Simulation summary

Within r2SCAN meta-GGA, Cs2AuIn in #63 is found to have a ΔE_f of -0.23 eV/atom. Within r²SCAN+rVV10, LiCuSc2Se4 in R-3m is found to have a ΔE_f of -1.54 eV/atom. LaNi4RhH6 in #156 was studied in r2SCAN meta-GGA, where its ΔE_f equals -0.23 eV/atom. CrMoO4 in I41md was studied in r2SCAN meta-GGA, where its ΔE_f equals -2.23 eV/atom. MgCl2 in #58 (nonmagnetic calculation) was studied in DFT (PBE), where its ΔE_f equals -1.86 eV/atom. In experiments on MgCl2 (R-3m), the formation enthalpy is -641.7 kJ/mol, or -2.217 eV/atom (298 K, reviewed thermochemical data). KNa2CrF6 in #225 was studied in r²SCAN+U, where its ΔE_f equals -2.90 eV/atom. Within r2SCAN meta-GGA, Tl2GaTe3O12 in #166 is found to have a ΔE_f of -1.09 eV/atom. Within r2SCAN meta-GGA, RaCdTl in #194 is found to have a ΔE_f of -0.36 eV/atom.